DFT results

Task: estimate the r2SCAN result for wadeite-type K2TiSi3O9 (remark: without LO-TO splitting).
Answer: ω_max(Γ) 1166 cm^-1

Q: What does r2SCAN give for YFe4Ge2 [#136] (remark: without LO-TO splitting)?
A: The ω_max(Γ) is 302 cm^-1.

Task: estimate the r2SCAN result for SrAg4F12 [#229] (remark: has imaginary modes; without LO-TO splitting).
Answer: ω_max(Γ) 534 cm^-1

Experimentally, Fe(IO3)3 (P63) has a highest zone-centre phonon of 831 cm⁻¹ (Raman spectroscopy at ambient conditions).
Q: What does r2SCAN give for Fe(IO3)3 [P63] (remark: without LO-TO splitting)?
A: The ω_max(Γ) is 828 cm^-1.

Task: estimate the r2SCAN result for KNO2 [#8] (remark: without LO-TO splitting).
Answer: ω_max(Γ) 1355 cm^-1

Task: estimate the r2SCAN result for Sr2PO3N [#62] (remark: has imaginary modes; without LO-TO splitting).
Answer: ω_max(Γ) 1123 cm^-1

As measured, In2S3 (beta, I41/amd) has a highest zone-centre phonon of 368 cm⁻¹ (300 K, Raman).
Q: What does r2SCAN+rVV10 give for In2S3 [#109] (remark: without LO-TO splitting)?
A: The ω_max(Γ) is 359 cm^-1.

Task: estimate the r2SCAN result for Y4TiSi2O9F6 [Cmcm] (remark: without LO-TO splitting).
Answer: ω_max(Γ) 993 cm^-1